DFT results

According to r²SCAN, monoclinic CoTl8O (C2/m, monoclinic) has a maximum local magnetic moment of 2.36 μ_B, a Js of 0.00 T, an abs((N_↑ − N_↓)/(N_↑ + N_↓)) at EF of 0.0 % and an energy of the lowest non-ferromagnetic order relative to the ferromagnetic state of -32 meV per magnetic atom.
At the r²SCAN+U+rVV10 level, trigonal Hg3MnS2F6 (P-3m1, trigonal) (remark: the magnetic order is undecided) shows a maximum local magnetic moment of 2.51 μ_B, a Js of 0.16 T and an energy of the lowest non-ferromagnetic order relative to the ferromagnetic state of 0.0 meV per magnetic atom.
According to HSE06+D3, trigonal PdAs2O6 (P-31m, trigonal) has a maximum local magnetic moment of 1.43 μ_B, a Js of 0.00 T and an energy of the lowest non-ferromagnetic order relative to the ferromagnetic state of -21 meV per magnetic atom. In experiments on it, the ordered moment is 1.92 μB (for Pd, 5 K, neutron powder diffraction).
According to r²SCAN, tetragonal NaMnO2 (I41/amd, tetragonal) has a maximum local magnetic moment of 3.25 μ_B, a Js of 0.00 T and an energy of the lowest non-ferromagnetic order relative to the ferromagnetic state of -71 meV per magnetic atom. Measurements on NaMnO2 (C2/m) find an ordered moment of 2.92 μB (for Mn, neutron powder diffraction).
At the r²SCAN level, tetragonal LuTiGe (I4/mmm, tetragonal) shows a maximum local magnetic moment of 0.97 μ_B, a Js of 0.33 T, an abs((N_↑ − N_↓)/(N_↑ + N_↓)) at EF of 52 % and an energy of the lowest non-ferromagnetic order relative to the ferromagnetic state of 50 meV per magnetic atom.
According to r²SCAN+U, rhombohedral Mn3FeGaCrO8 (R3m, rhombohedral) has a maximum local magnetic moment of 4.03 μ_B, a Js of 0.91 T, an abs((N_↑ − N_↓)/(N_↑ + N_↓)) at EF of 100 % and an energy of the lowest non-ferromagnetic order relative to the ferromagnetic state of -121.8 meV per magnetic atom.
At the r²SCAN level, orthorhombic U2Rh3Si5 (Ibam, orthorhombic) shows a maximum local magnetic moment of 2.27 μ_B, a Js of 0.00 T, an abs((N_↑ − N_↓)/(N_↑ + N_↓)) at EF of 0.0 % and an energy of the lowest non-ferromagnetic order relative to the ferromagnetic state of -44 meV per magnetic atom.
According to r²SCAN, rhombohedral Li5Ti4F18 (R-3, rhombohedral) (remark: the magnetic order is undecided) has a maximum local magnetic moment of 0.59 μ_B, a Js of 0.09 T and an abs((N_↑ − N_↓)/(N_↑ + N_↓)) at EF of 100 %.
According to r²SCAN, cubic Sr2NiRhO6 (Fm-3m, cubic) has a maximum local magnetic moment of 1.74 μ_B and a Js of 0.49 T.
According to r²SCAN, orthorhombic VFeB2 (Amm2, orthorhombic) has a maximum local magnetic moment of 2.02 μ_B, a Js of 0.74 T, an abs((N_↑ − N_↓)/(N_↑ + N_↓)) at EF of 8 % and an energy of the lowest non-ferromagnetic order relative to the ferromagnetic state of 14 meV per magnetic atom.
At the HSE level, AlMoO3 (R-3) shows a maximum local magnetic moment of 1.30 μ_B and a Js of 0.00 T.
At the r²SCAN level, rhombohedral Fe2CrVO6 (R3, rhombohedral) shows a maximum local magnetic moment of 3.73 μ_B, a Js of 0.59 T and an energy of the lowest non-ferromagnetic order relative to the ferromagnetic state of -63 meV per magnetic atom.
According to r²SCAN+rVV10, orthorhombic VOBr2 (Imm2, orthorhombic) has a maximum local magnetic moment of 0.70 μ_B, a Js of 0.00 T and an energy of the lowest non-ferromagnetic order relative to the ferromagnetic state of -2 meV per magnetic atom.
At the r²SCAN+U level, monoclinic Na3Co5O10 (Cm, monoclinic) shows a maximum local magnetic moment of 1.05 μ_B, a Js of 0.00 T and an energy of the lowest non-ferromagnetic order relative to the ferromagnetic state of -22 meV per magnetic atom.
At the r²SCAN+rVV10 level, CdI2-type MnI2 shows a maximum local magnetic moment of 4.54 μ_B, a Js of 0.00 T and an energy of the lowest non-ferromagnetic order relative to the ferromagnetic state of -4 meV per magnetic atom. In the lab, it shows an ordered moment of 4.6 μB (hexagonal, for Mn, neutron diffraction).
According to r²SCAN+rVV10, Zn3CrS4 (I222) has a maximum local magnetic moment of 3.27 μ_B, a Js of 0.30 T and an energy of the lowest non-ferromagnetic order relative to the ferromagnetic state of 0.0 meV per magnetic atom.
According to r²SCAN+U, triclinic CoSeO3·H2O (P-1, triclinic) has a maximum local magnetic moment of 2.54 μ_B, a Js of 0.00 T and an energy of the lowest non-ferromagnetic order relative to the ferromagnetic state of -3 meV per magnetic atom.
According to r²SCAN+U, MgCoFeO4 (Imma) has a maximum local magnetic moment of 3.91 μ_B, a Js of 0.16 T and an energy of the lowest non-ferromagnetic order relative to the ferromagnetic state of -222 meV per magnetic atom.
According to r²SCAN+U, monoclinic CsCrO2 (C2/m, monoclinic) has a maximum local magnetic moment of 2.30 μ_B, a Js of 0.00 T and an energy of the lowest non-ferromagnetic order relative to the ferromagnetic state of -5.4 meV per magnetic atom.
At the r²SCANh level, Ni3TeO6 (R3) shows a maximum local magnetic moment of 1.69 μ_B, a Js of 0.00 T and an energy of the lowest non-ferromagnetic order relative to the ferromagnetic state of -10 meV per magnetic atom. When it is measured, the ordered moment is 1.93 μB (for Ni, 1.5 K, neutron powder diffraction).
At the r²SCAN level, orthorhombic CuF4 (Cmce, orthorhombic) shows a maximum local magnetic moment of 0.41 μ_B, a Js of 0.00 T, an abs((N_↑ − N_↓)/(N_↑ + N_↓)) at EF of 0.0 % and an energy of the lowest non-ferromagnetic order relative to the ferromagnetic state of -17.2 meV per magnetic atom.
At the GGA-PBE level, hexagonal Mn2Ga (P6/mmm, hexagonal) shows a maximum local magnetic moment of 2.42 μ_B, a Js of 0.00 T, an abs((N_↑ − N_↓)/(N_↑ + N_↓)) at EF of 0.0 % and an energy of the lowest non-ferromagnetic order relative to the ferromagnetic state of -151 meV per magnetic atom. When Mn2Ga (D0_22, I4/mmm) is measured, the saturation magnetisation is 0.59 T (298 K).
According to r²SCAN, monoclinic NaCrVF6 (Pc, monoclinic) has a maximum local magnetic moment of 2.48 μ_B, a Js of 0.00 T and an energy of the lowest non-ferromagnetic order relative to the ferromagnetic state of -7 meV per magnetic atom.
According to r²SCAN+rVV10, orthorhombic LiFeCl3 (Amm2, orthorhombic) has a maximum local magnetic moment of 3.52 μ_B, a Js of 0.24 T and an energy of the lowest non-ferromagnetic order relative to the ferromagnetic state of -15 meV per magnetic atom.